Computed values

According to HSE06, CsCoScSe$_{3}$ (space group Cmcm, no. 63) has a theoretical band gap E$_{g}$ of 2.11 eV.
According to r2SCAN, LiBi (space group P4/mmm) (no spin) has a theoretical band gap E$_{g}$ of 0.00 eV. As measured, LiBi (α, L1_0, P4/mmm) has a band gap of 0 eV (a metal, no gap).
According to r2SCAN+rVV10, Rb4Pt3Sb2 (space group P-3m1) has a theoretical band gap E$_{g}$ of 0.00 eV.
At the HSE06 level, CsInBr$_{4}$ (space group I4$_{1}$/a, no. 88) shows a theoretical band gap E$_{g}$ of 4.22 eV.
According to r2SCAN+rVV10, KTaSe3 (space group Pna21) has a theoretical band gap E$_{g}$ of 0.00 eV.
According to r2SCAN, ThV$_{2}$Si$_{2}$C (space group P4/mmm, no. 123) has a theoretical band gap E$_{g}$ of 0.00 eV.
According to PBE, HoAl$_{3}$ (space group R-3m, no. 166) (remark: 4f levels left out) has a theoretical band gap E$_{g}$ of 0.00 eV.
At the r2SCAN level, Pb$_{2}$BrClF$_{2}$ (space group P2$_{1}$/m, no. 11) shows a theoretical band gap E$_{g}$ of 3.31 eV.
At the r2SCAN+U level, Rb$_{2}$HfF$_{6}$ (rubidium hexafluorohafnate) (space group Fm-3m, no. 225) shows a theoretical band gap E$_{g}$ of 8.12 eV.
At the HSE06 level, Cs2AuCl4 (space group Cmmm) shows a theoretical band gap E$_{g}$ of 1.70 eV.
According to PBE, Tl10SeI8 (space group P31m) has a theoretical band gap E$_{g}$ of 1.85 eV.
At the r2SCAN level, TlCrHfSe$_{4}$ (space group P2/m, no. 10) shows a theoretical band gap E$_{g}$ of 0.90 eV.
At the PBE level, CrRhAs (space group P-62m, no. 189) shows a theoretical band gap E$_{g}$ of 0.00 eV. As measured, it has a band gap of 0 eV (a metal, no gap).
At the DD-r2SCANH with spin-orbit coupling level, ZnC2O4 (space group P21/c) shows a theoretical band gap E$_{g}$ of 7.17 eV.
At the HSE06 level, Li3Y2As2P (space group R3m) shows a theoretical band gap E$_{g}$ of 0.20 eV.
At the HSE06 level, Tl2CeCl6 (space group Fm-3m, no. 225) shows a theoretical band gap E$_{g}$ of 3.26 eV.